First-principles data

[r2SCAN+rVV10] MgAl2Te4 (space group P-42m): bulk/shear modulus ratio = 2.03, longitudinal acoustic velocity = 3.66 km/s, transverse sound velocity = 1.99 km/s, v_m = 2.22 km/s, T_Debye = 208 K, κ_ph,min = 0.42 W/mK
[r2SCAN+rVV10] Ba2GaGeP (space group P21/m): bulk/shear modulus ratio = 1.98, longitudinal acoustic velocity = 3.44 km/s, transverse sound velocity = 1.89 km/s, v_m = 2.10 km/s, T_Debye = 197 K, κ_ph,min = 0.40 W/mK
[r2SCAN meta-GGA] KAlP4O12 (space group C2/m): bulk/shear modulus ratio = 1.82, longitudinal acoustic velocity = 5.97 km/s, transverse sound velocity = 3.36 km/s, v_m = 3.74 km/s, T_Debye = 460 K, κ_ph,min = 1.2 W/mK
[r2SCAN meta-GGA] MgF2 (space group I41/amd): bulk/shear modulus ratio = 2.33, longitudinal acoustic velocity = 6.59 km/s, transverse sound velocity = 3.44 km/s, v_m = 3.85 km/s, T_Debye = 501 K, κ_ph,min = 1.4 W/mK [measured: MgF2 (P42/mnm): Debye temperature 626 K (single crystal, 173 K, from elastic constants); MgF2 (rutile, P42/mnm): longitudinal speed of sound 7.41 km/s (polycrystal, 298 K, ultrasonic pulse), transverse speed of sound 4.14 km/s (polycrystal)]
[r2SCAN meta-GGA] Sc2ZrP (space group Cmcm) (remark: metallic, and in good metals electrons carry most of the heat): bulk/shear modulus ratio = 1.52, longitudinal acoustic velocity = 6.39 km/s, transverse sound velocity = 3.78 km/s, v_m = 4.19 km/s, T_Debye = 459 K, κ_ph,min = 1.1 W/mK
[r2SCAN meta-GGA] Y3Pd2In2 (space group Cmmm) (remark: metallic, and in good metals electrons carry most of the heat): bulk/shear modulus ratio = 2.37, longitudinal acoustic velocity = 4.04 km/s, transverse sound velocity = 2.10 km/s, v_m = 2.35 km/s, T_Debye = 243 K, κ_ph,min = 0.55 W/mK
[r2SCAN meta-GGA] LaRh2GeP (space group P4/nmm) (remark: metallic, and in good metals electrons carry most of the heat): bulk/shear modulus ratio = 2.67, longitudinal acoustic velocity = 5.24 km/s, transverse sound velocity = 2.62 km/s, v_m = 2.94 km/s, T_Debye = 336 K, κ_ph,min = 0.86 W/mK
[r2SCAN meta-GGA] MoPd6Cu (space group P4/mmm) (remark: metallic, and in good metals electrons carry most of the heat): bulk/shear modulus ratio = 2.63, longitudinal acoustic velocity = 5.10 km/s, transverse sound velocity = 2.56 km/s, v_m = 2.87 km/s, T_Debye = 351 K, κ_ph,min = 0.96 W/mK
[r2SCAN meta-GGA] Pr5Co2B6 (space group R-3m) (remark: metallic, and in good metals electrons carry most of the heat): bulk/shear modulus ratio = 1.40, longitudinal acoustic velocity = 5.02 km/s, transverse sound velocity = 3.04 km/s, v_m = 3.36 km/s, T_Debye = 391 K, κ_ph,min = 0.94 W/mK
[r2SCAN meta-GGA] full-Heusler MnCo2As (remark: metallic, and in good metals electrons carry most of the heat): bulk/shear modulus ratio = 2.45, longitudinal acoustic velocity = 5.91 km/s, transverse sound velocity = 3.04 km/s, v_m = 3.40 km/s, T_Debye = 445 K, κ_ph,min = 1.3 W/mK
[r2SCAN+rVV10] La4NiBi2 (space group I4/mmm) (remark: metallic, and in good metals electrons carry most of the heat): bulk/shear modulus ratio = 2.13, longitudinal acoustic velocity = 3.27 km/s, transverse sound velocity = 1.76 km/s, v_m = 1.96 km/s, T_Debye = 183 K, κ_ph,min = 0.37 W/mK
[r2SCAN meta-GGA] Ba2ZnIn4Ge3 (space group P-4m2) (remark: metallic, and in good metals electrons carry most of the heat): bulk/shear modulus ratio = 2.77, longitudinal acoustic velocity = 3.29 km/s, transverse sound velocity = 1.63 km/s, v_m = 1.82 km/s, T_Debye = 182 K, κ_ph,min = 0.41 W/mK